Crystal; Symmetry; Case; experiment; Method; Result
tetragonal B3N2P; I-4m2, No. 119; -; -; DFT (PBEsol); "elastic stiffness constant C33 567.7 GPa; elastic stiffness constant C44 295.6 GPa; Voigt-Reuss-Hill Poisson ratio ν_VRH 0.146; Vickers hardness (empirical model) 38.38 GPa; polycrystalline longitudinal sound velocity 13.57 km/s; transverse sound velocity vt of the polycrystalline aggregate 8.736 km/s"
scheelite-type KTcO4; I4_1/a, No. 88; -; -; DFT (PBEsol); "elastic stiffness constant C33 35.07 GPa; elastic stiffness constant C44 13.51 GPa; Voigt-Reuss-Hill Poisson ratio ν_VRH 0.276; polycrystalline longitudinal sound velocity 3.390 km/s; transverse sound velocity vt of the polycrystalline aggregate 1.885 km/s; Debye temperature derived from elastic moduli 244.2 K"
scheelite-type SrMoO4; I4_1/a, No. 88; -; C33 104 GPa (tetragonal, single crystal, 298 K), C44 34.9 GPa (tetragonal, single crystal, 298 K), Poisson's ratio 0.3, longitudinal speed of sound 5.106 km/s (298 K, Hill average from single-crystal elastic constants, ultrasonic pulse), transverse speed of sound 2.712 km/s (Hill average from single-crystal elastic constants, ultrasonic pulse), Debye temperature 373 K (calorimetric, relaxation calorimetry); DFT (PBEsol); "elastic stiffness constant C33 104.5 GPa; elastic stiffness constant C44 33.76 GPa; Voigt-Reuss-Hill Poisson ratio ν_VRH 0.298; polycrystalline longitudinal sound velocity 4.960 km/s; transverse sound velocity vt of the polycrystalline aggregate 2.661 km/s; Debye temperature derived from elastic moduli 363.6 K"
trigonal MoSi3C4; P3m1, No. 156; -; -; DFT (PBEsol); "elastic stiffness constant C33 511.8 GPa; elastic stiffness constant C44 108.4 GPa; Voigt-Reuss-Hill Poisson ratio ν_VRH 0.238; polycrystalline longitudinal sound velocity 9.767 km/s; transverse sound velocity vt of the polycrystalline aggregate 5.723 km/s; Debye temperature derived from elastic moduli 852.1 K"
rhombohedral KYO2; R-3m, No. 166; at the lattice parameters of KLaO2; -; DFT-LDA; "elastic stiffness constant C33 85.11 GPa; elastic stiffness constant C44 27.63 GPa; Voigt-Reuss-Hill Poisson ratio ν_VRH 0.163; polycrystalline longitudinal sound velocity 5.102 km/s; transverse sound velocity vt of the polycrystalline aggregate 3.237 km/s; Debye temperature derived from elastic moduli 407.9 K"
w-AlN; -; -; C33 388.5 GPa (single crystal, 300 K), C44 118 GPa, Poisson's ratio 0.25 (ceramic, 298 K), microindentation hardness 12 GPa (hexagonal), longitudinal speed of sound 10.73 km/s (ceramic, sample density 3.254 g/cm3), transverse speed of sound 6.27 km/s (ceramic, hot pressed, 1% porosity); DFT (PBEsol); "elastic stiffness constant C33 355.5 GPa; elastic stiffness constant C44 111.7 GPa; Voigt-Reuss-Hill Poisson ratio ν_VRH 0.253; Vickers hardness (empirical model) 18.09 GPa; polycrystalline longitudinal sound velocity 10.55 km/s; transverse sound velocity vt of the polycrystalline aggregate 6.068 km/s"
cristobalite-type BAsO4; I-4; at 6 GPa; -; DFT (PBEsol); "elastic stiffness constant C33 134.2 GPa; elastic stiffness constant C44 62.68 GPa; Voigt-Reuss-Hill Poisson ratio ν_VRH 0.257; polycrystalline longitudinal sound velocity 5.752 km/s; transverse sound velocity vt of the polycrystalline aggregate 3.289 km/s; Debye temperature derived from elastic moduli 496.9 K"
wurtzite ZnO; -; biaxially strained by -1% in the (0001) plane; "unstrained ZnO (P63mc): C33 209.5 GPa (300 K), longitudinal speed of sound 6350 m/s; unstrained ZnO (hexagonal, P63mc): C44 42.5 GPa (single crystal, 293 K); unstrained ZnO (wurtzite, P63mc): Poisson's ratio 0.35 (Voigt average from measured single-crystal stiffnesses)"; DFT (PBEsol); "elastic stiffness constant C33 236.1 GPa; elastic stiffness constant C44 33.38 GPa; strain energy Es 2.073 meV per atom; ⟨σ∥⟩ (tension positive) -2.126 GPa; Voigt-Reuss-Hill Poisson ratio ν_VRH 0.384; polycrystalline longitudinal sound velocity 5.946 km/s"
Al3GaN4; P-4m2; -; -; DFT (PBEsol); "elastic stiffness constant C33 278.8 GPa; elastic stiffness constant C44 171.4 GPa; Voigt-Reuss-Hill Poisson ratio ν_VRH 0.257; Vickers hardness (empirical model) 17.43 GPa; polycrystalline longitudinal sound velocity 9.374 km/s; transverse sound velocity vt of the polycrystalline aggregate 5.365 km/s"
CdZnSe2; R3m; -; -; DFT (PBEsol); "elastic stiffness constant C33 102.5 GPa; elastic stiffness constant C44 17.59 GPa; Voigt-Reuss-Hill Poisson ratio ν_VRH 0.341; polycrystalline longitudinal sound velocity 3.899 km/s; transverse sound velocity vt of the polycrystalline aggregate 1.914 km/s; Debye temperature derived from elastic moduli 218.2 K"